Simulation summary

Crystal	Space group	Case	Functional	Result	observed
MoTiTe₄	P4/mmm, tetragonal	ε_biax = +1.5% in the (001) plane	GGA-PBEsol	a-axis lattice constant 4.809 Å; cell length c 6.542 Å; density 7.180 g/cc; mean nearest-neighbor separation 2.898 Å; shortest Ti–X distance (X in the first shell) 2.923 Å; maximum distance from Ti to its first-shell neighbors 2.923 Å	-
TaW₆	Fmmm, orthorhombic	ε_biax = -2% in the (010) plane	GGA-PBE	a-axis lattice constant 3.132 Å; lattice constant b 4.609 Å; cell length c 31.00 Å; density 19.06 g/cc; mean nearest-neighbor separation 2.701 Å; shortest Ta–X distance (X in the first shell) 2.755 Å	-
LiMnPO4	Pnma	-2.4% biaxial strain in the (001) plane	GGA-PBE	a-axis lattice constant 10.28 Å; lattice constant b 6.004 Å; cell length c 4.848 Å; density 3.481 g/cc; mean nearest-neighbor separation 1.709 Å; shortest P–X distance (X in the first shell) 1.535 Å	LiMnPO4 (Pnma): a = 10.46, b = 6.1, c = 4.744 Å (diffraction, on the paper's own axes); unstrained LiMnPO4 (lithiophilite, Pnma): density 3.34 g/cm³ (specific gravity)
Y₂InGaSe₆	P6̄m2, hexagonal	16 GPa	GGA-PBEsol	a-axis lattice constant 4.174 Å; cell length c 14.96 Å; density 6.153 g/cc; mean nearest-neighbor separation 2.489 Å; mean distance between the Se site and its first-shell neighbors 2.547 Å	-
Ge₃Si₇	Cm, monoclinic	ε_biax = +2% in the (100) plane	GGA-PBE	a-axis lattice constant 13.04 Å; lattice constant b 4.007 Å; cell length c 9.815 Å; density 3.116 g/cc; mean nearest-neighbor separation 2.404 Å; shortest Ge–X distance (X in the first shell) 2.436 Å	-
KLiH₂O₂	Pm, monoclinic	-	GGA-PBE	a-axis lattice constant 4.247 Å; lattice constant b 3.609 Å; cell length c 5.536 Å; density 1.650 g/cc; mean nearest-neighbor separation 1.409 Å; conventional unit cell angle β 108.3 degrees	-
W₂MoSi₆	Fmmm, orthorhombic	uniaxially strained by +1.5% along [001]	GGA-PBEsol	a-axis lattice constant 4.519 Å; lattice constant b 7.802 Å; cell length c 13.79 Å; density 8.638 g/cc; mean nearest-neighbor separation 2.585 Å; shortest Mo–X distance (X in the first shell) 2.601 Å	-
BaSrTi₂O₆	P4/mmm, tetragonal	-	GGA-PBEsol	a-axis lattice constant 3.941 Å; cell length c 7.877 Å; density 5.655 g/cc; mean nearest-neighbor separation 2.121 Å	-